Computed values

Calculations on chalcopyrite magnesium silicon arsenide with MACE-MPA-0 (machine-learned potential) yield an elastic constant C44 of 37.74 GPa, a Poisson's ratio (Hill average) of 0.336, a longitudinal speed of sound in a polycrystal of 5.411 km/s, a transverse speed of sound in a polycrystal of 2.687 km/s and an elastic Debye temperature of 311.1 K.
Calculations on GeO₆SiSn₂ in No. 146 with DFT (PBEsol) yield a hole mass (harmonic mean over directions) of 0.492 m_e.
Calculations on ordered In₀.₅Al₀.₅Sb in No. 115 ((001) in-plane biaxial strain of -0.75%) with hybrid DFT (HSE06) yield a theoretical smallest direct gap of 1.407 eV.
With DFT (PBE), we obtain for SSe₃TeZn₅ in No. 44 ((001) in-plane biaxial strain of +1.6%) a longest distance from Se to its first shell of neighbours of 2.505 Å and a strain normal to the (001) plane of -1.835 %.
With PET-OMat-S (machine-learned potential), we obtain for Co₆Ge₅SiZr in No. 187 (uniaxially strained by +1% along [11̄00]) an energy relative to the unstrained cell of 0.943 meV/atom and a uniaxial stress, positive in tension of 2.361 GPa.
Calculations on GeSi₃Sn₂ in No. 119 with HSE06@PBE yield a theoretical band gap of 0.8 eV.
Calculations on Sc₂SiZn in No. 123 (at 6 GPa) with DFT (r2SCAN) yield a density of states within about 0.2 eV of the Fermi level of 0.554 states/eV per atom and a mean Fermi velocity of 3.231 10⁵ m/s.
Calculations on Ba2ZrRuO6 in P4/mmm with SevenNet-0 (machine-learned potential) yield an elastic constant C44 of 68.20 GPa, a Poisson's ratio (Hill average) of 0.290, a longitudinal speed of sound in a polycrystal of 6.179 km/s, a transverse speed of sound in a polycrystal of 3.362 km/s and an elastic Debye temperature of 458.1 K.
Calculations on O₄Sn₃Zn in No. 99 (at 2 GPa) with HSE06@PBE yield a theoretical band gap of 1.2 eV.
With DFT (PBE), we obtain for HfVTiN3 in P3m1 (remark: doubtful: it includes the strain energy of another functional's geometry) a formation energy of -1.6 eV/atom.
Calculations on ordered CoGe₀.₄Si₀.₆ in No. 123 ((001) in-plane biaxial strain of +1%) with DFT-LDA yield a density of states within about 0.2 eV of the Fermi level of 0.873 states/eV per atom, a spin polarisation near the Fermi level of -21.87 % and a largest spin moment on one atom of 0.494 μB.
With DFT (PBE), we obtain for NbO₅Sb in No. 9 a lattice constant a of 13.10 Å, a lattice constant b of 4.890 Å, a lattice constant c of 5.515 Å, a density of 5.687 g/cm³, a mean distance to the nearest neighbour of 1.926 Å and a β of the conventional cell of 103.0 °.
Calculations on CdIMgP in No. 156 ((0001) in-plane biaxial strain of -1%) with DFT-LDA (remark: without LO-TO splitting) yield a highest zone-center phonon of 401 cm-1.
Calculations on wurtzite AlN in P63mc (-4.5% uniaxial strain along [11-20], other dimensions held) with DFT (PBE) yield a hole mass (harmonic mean over directions) of 0.816 m_e, an energy relative to the unstrained cell of 27.37 meV/atom and a uniaxial stress, positive in tension of -18.84 GPa.
Calculations on CuSnO₃ (copper(II) stannate) in No. 148 with DFT (PBEsol) (remark: doubtful: it includes the strain energy of another functional's geometry) yield a formation energy of -1.0 eV/atom.
Calculations on ClCsO₃ in No. 62 ((001) in-plane biaxial strain of +2.4%) with DFT (r2SCAN) yield a theoretical band gap of 6.1 eV.
Experimentally, unstrained SiC (6H, P63mc) has a hole mass of 1 m_e. With DFT (PBE), we obtain for 8H-silicon carbide (+1.6% uniaxial deformation along [11̄00], cell otherwise fixed) a hole mass (harmonic mean over directions) of 0.565 m_e, an energy relative to the unstrained cell of 3.912 meV/atom and a uniaxial stress, positive in tension of 7.477 GPa.
As measured, unstrained PbZrO3 (phase not stated) has a static permittivity of 80 (ceramic, 298 K, small AC field, antiferroelectric). With DFT (PBEsol), we obtain for PbZrO₃ (lead zirconium oxide) in No. 99 (using the PbTiO₃ cell parameters) a static dielectric constant of 105.
With GFN1-xTB (tight binding), we obtain for CSi3 in P3m1 a bulk modulus of 115 GPa.
Calculations on Nb5B6 in Cmmm with DFT (PBE) (remark: doubtful: it includes the strain energy of another functional's geometry) yield a formation energy of -0.8 eV/atom.
Calculations on Se₇TeV₂W₂ in No. 156 with DFT-LDA yield a theoretical band gap of 0.0 eV.
With GW (G0W0@PBE), we obtain for AlAs₃B₂ in No. 44 a theoretical smallest direct gap of 1.367 eV.
Calculations on BiCl₆K₂Rb in No. 225 with DFT (PBEsol) yield a volume of 37 Å³/atom.
As measured, unstrained Cu2FeGeS4 (I-42m) has a = 5.336, c = 10.522 Å (polycrystal). As measured, unstrained Cu2FeGeS4 (tetragonal, I-42m) has a density of 4.26 g/cm³ (X-ray density). Calculations on Cu₂FeGeS₄ in No. 121 (uniaxially strained by -1.6% along [001]) with DFT (PBE) (remark: not the ground state) yield a lattice constant a of 5.363 Å, a lattice constant c of 10.40 Å, a density of 4.261 g/cm³, a mean distance to the nearest neighbour of 2.296 Å, a shortest distance from Fe to its first shell of neighbours of 2.301 Å and a longest distance from Fe to its first shell of neighbours of 2.301 Å.